Computed values

In2Al3As3P2 (space group R3m, #160), biaxial ε∥ = +0.5%, (0001) plane by DFT-HSE06 → theoretical minimum direct energy gap 2.149 eV
Ti2S3Se (space group C2/m, #12), keeping the Zr2S3Se lattice by HSE06+D3(BJ) → theoretical minimum direct energy gap 0.934 eV
Al2BP2As (space group I-4m2, #119) by MGGAC → theoretical minimum direct energy gap 1.663 eV
Al7P2As3Sb2 (space group R3m) by HISS → theoretical minimum direct energy gap 1.757 eV, hole effective mass mh* harmonically averaged over directions 0.293 mₑ
Cs4GaBr5 (space group I4) by r2SCAN0 → theoretical minimum direct energy gap 5.543 eV
Na3TeF (space group Pm-3m, #221), at a pressure of 4 GPa by B1WC → theoretical minimum direct energy gap 4.044 eV
BaLaS2F (space group P4/nmm, #129), +1% biaxial (100) strain at constant perpendicular cell length by DFT-HSE06 → theoretical minimum direct energy gap 1.360 eV, strain energy 1.979 meV per atom, average in-plane normal stress (+ tensile, − compressive) 1.190 GPa
ZrIrSb (space group F-43m, #216), -3.6% biaxial (001) strain at constant perpendicular cell length by DFT-r2SCAN → theoretical minimum direct energy gap 2.643 eV [lab value: unstrained ZrIrSb (F-43m): smallest direct gap 1.9 eV (powder, diffuse reflectance)]
Mg4SSe3 (space group Pm-3m), +1.6% uniaxial strain along [110] by DFT-HSE06 → theoretical minimum direct energy gap 2.666 eV
A-type Y2O3 (space group P-3m1, #164), applied [0001]–[11-20] shear of +1.8% by sX-LDA → theoretical minimum direct energy gap 5.686 eV [lab value: unstrained Y2O3 (Ia-3): optical gap 5.61 eV (polycrystal, Tauc analysis of the UV absorption edge)]
Ag2SiS3 (space group Cc, #9), [010] axis strained uniaxially by -3% by r2SCAN+D3(BJ)-ATM → theoretical minimum direct energy gap 1.839 eV
CaMoO4 (space group Cmcm, #63), keeping the SrMoO4 lattice by MN12-SX → theoretical minimum direct energy gap 5.643 eV [lab value: unstrained CaMoO4 (I41/a): band gap 4.76 eV (single crystal, optical absorption edge)]